DFT results

| Crystal | Space group | Case | experiment | Theory | Remark | Result |
|---|---|---|---|---|---|---|
| tetragonal Zr4PdAu | P4/mmm | - | - | LDA | - | average DOS within approximately ±0.2 eV of the Fermi level 0.566 states/eV per atom |
| cubic Be4IrAl | F-43m | - | - | PBEsol | - | wavenumber of the lowest-lying optical phonon at the Brillouin zone centre (negative if imaginary) 255.3 cm^-1; κl,avg (300 K) 26.44 W m-1 K-1; isotropic average of the lattice thermal conductivity tensor at 300 K in the absence of isotopic disorder 26.54 W m-1 K-1 |
| cubic KYRuH6 | F-43m | - | - | r2SCAN | doubtful | harmonic mean of the directional hole effective masses 5.788 m_0 |
| tetragonal Ir2PdIn3 | P4/mmm | - | - | PET-OMAD-S (machine-learned potential) | - | ω_max(Γ) of the simulation cell 192.6 cm^-1 |
| rhombohedral strontium carbonate (SrCO3) | R3m | - | SrCO3 (strontianite, Pnma): bulk modulus 58 GPa (diamond-anvil direct volume measurement) | BEEF-vdW | - | bulk modulus B 47 GPa |
| trigonal Sn4TiS4Se6 | P3m1 | - | - | SevenNet-l3i5+D3(BJ) (machine-learned potential) | - | wavenumber of the lowest-lying optical phonon at the Brillouin zone centre (negative if imaginary) 14.05 cm^-1 |
| rhombohedral In3GaSe4 | R3m | (0001) plane strained biaxially by -1.5% | - | MS-PBEl | - | theoretical lowest direct band-gap energy E_dir 0.960 eV |
| Ta2VFe2Co | C2/m | - | - | r2SCAN | doubtful | average distance d_avg from Fe to the 12 nearest atoms 2.647 Å; average distance d_avg from Co to the 12 nearest atoms 2.646 Å |
| Zn5SSe4 | I4/mmm | - | - | MACE-MPA-0 (machine-learned potential) | - | bulk modulus B 70 GPa |
| rhombohedral InAl4N2As3 | R3m | - | - | r2SCAN | - | average DOS within approximately ±0.2 eV of the Fermi level 0.055 states/eV per atom; VRH shear modulus G 32.69 GPa; modulus of elasticity (Hill average) 87.85 GPa; C11 129.2 GPa; C12 87.38 GPa; C13 51.89 GPa |
| trigonal Ba3HfSn2O9 | P-3m1 | - | - | r2SCAN | - | total (electronic + ionic) dielectric constant 20.9 |
| Mn2InAl | P4/mmm | on the lattice of Mn2InGa | - | SCAN+rVV10 | - | average DOS within approximately ±0.2 eV of the Fermi level 0.694 states/eV per atom; average vF 3.792 10⁵ m/s; spin polarization near the Fermi level -55.41 %; maximum local spin moment 3.485 μB |
| Rb2PdF2I2 | Pmm2 | - | - | PET-MAD-S 1.6 (machine-learned potential) | - | volume 30.8 Å³/atom |
| tetragonal Al2AsSb | P-4m2 | -1% [110] uniaxial strain | - | HSE06 | - | theoretical lowest direct band-gap energy E_dir 1.324 eV; total energy per atom referenced to zero strain 0.575 meV/atom; axial stress under uniaxial loading (tensile positive) -0.689 GPa |
| MgTe | F-43m | - | MgTe (P63mc): volume 33.00 Å³/atom (diffraction) | r2SCAN | - | volume 33.7 Å³/atom |
| orthorhombic GeSn5C2 | Pmm2 | - | - | PBEsol | without LO-TO splitting | ω_max(Γ) 643 cm^-1 |
| tetragonal Ti3Mo | P4/nmm | - | - | EAM (force field) | - | wavenumber of the lowest-lying optical phonon at the Brillouin zone centre (negative if imaginary) 88.13 cm^-1 |
| triclinic AgCuCdSnSeS3 | P1 | under biaxial strain of +3% in the (010) plane, other dimensions fixed | - | HISS | - | theoretical lowest direct band-gap energy E_dir 1.607 eV; total energy per atom referenced to zero strain 16.63 meV/atom; avg. in-plane stress (+ = tension) 3.514 GPa |
| tetragonal La2AgAl7 | P-4m2 | - | - | PBEsol | - | electron-phonon resistivity at 300 K 42.1 uOhm cm |
| chalcopyrite zinc tin phosphide | I-42d | (001) plane strained biaxially by +2% | unstrained ZnSnP2 (chalcopyrite, I-42d): band gap 1.45 eV | HSE06 | - | theoretical lowest direct band-gap energy E_dir 1.548 eV |
| trigonal SnPAsO6 | P312 | - | - | SOGGA | - | C13 71.92 GPa; C33 173.6 GPa; C44 41.55 GPa; ν_VRH 0.304; isotropic aggregate VP 6.637 km/s; aggregate shear-wave velocity VS 3.521 km/s |
| NaBiZr2O6 | R3 | - | - | HSE03+SOC | without LO-TO splitting | ω_max(Γ) 790 cm^-1 |
| tetragonal Rb2SeCl4IBr | I4mm | shear strain of +0.75% between the [100] and [001] directions | - | HSE06 | - | theoretical E_gap 2.38 eV |
| CaWO4 | I41/a | - | - | HSE06 | - | theoretical E_gap 5.83 eV |